Calculated properties

formula; symmetry; system; method; remark; V/N [Å³ per atom]; lab value
La2NCl3; Ibam, #72; +1% biaxial strain parallel to (001); DFT (PBEsol); -; 24; -
Mg2AgAu; Fm-3m, #225; -; MACE-MPA-0 (machine-learned potential); -; 18; -
MoNb; Pm-3m, #221; -; PW91; -; 17; -
MoTiW2O8; Cm, #8; -; DFT (r2SCAN); -; 11; -
WHfN2; P-6, #174; -; DFT (PBEsol); -; 11; -
SnCdO2; P4/nmm, #129; -; DFT (LDA); -; 15; -
Al3P2As; P3m1; -2.4% biaxial strain in the (0001) plane; PET-OMAD-S (machine-learned potential); -; 21; -
NiPd2PtSi4; Pm, #6; +1% biaxial strain parallel to (001); DFT (LDA); -; 14; -
Hf3Zr2N5; Immm; -1% biaxial strain in the (100) plane; DFT (r2SCAN); -; 12; -
Bi6TeSe5; P3m1, #156; -1.5% biaxial strain parallel to (0001); PET-OMAD-S+D3(BJ) (machine-learned potential); -; 28; -
NbTi3Al4; P4/mmm; -; DFT (PBE); -; 16; -
PbZrO2Se; P4/mmm; at 20 GPa; DFT (PBE); doubtful: the cells may differ in a second way, such as a distortion that only some of them made, so their differences needn't come from the stated change; 16; -
PdSbI; Pca2_1, #29; -1.5% biaxial strain parallel to (001); PBE+D3(BJ); -; 25; -
Ga3PAs2; Cm, #8; +1.2% [001] uniaxial strain; PBE+D3(BJ); -; 22; -
Cu3Mg2O5; R3m, #160; -; DFT (PBEsol); -; 11; -
SnNb3; Pm-3m, #221; at 6 GPa; DFT (r2SCAN); -; 18; SnNb3 (Pm-3n) at ambient pressure: volume 18.49 Å³/atom (diffraction)
Zr4HfC2N3; R3m, #160; at 8 GPa; DFT (PBE); -; 12; -
low cristobalite (SiO2); -; -; non-SCC DFTB (tight binding); -; 14; volume 14.27 Å³/atom (296 K, diffraction)
Y2SiGeO7; Cm; -1% uniaxial strain along [010]; MACE-MPA-0 (machine-learned potential); -; 14; -
ScGe2SbTe5; P3m1, #156; -; rVV10; -; 31; -
ordered Mg0.25Cd0.5Zn0.25O; Amm2, #38; -; MACE-MPA-0 (machine-learned potential); -; 14; -
Mg2HfZrO6; P4/mmm; -; DFT (PBE); doubtful: the cell isn't fully relaxed; 14; -
BiSbS3; R3m, #160; -; PBEsol+D3; -; 24; -
Ir2MoZrSi2; Pmc2_1, #26; at 2 GPa; CHGNet 0.3.0 (machine-learned potential); -; 15; -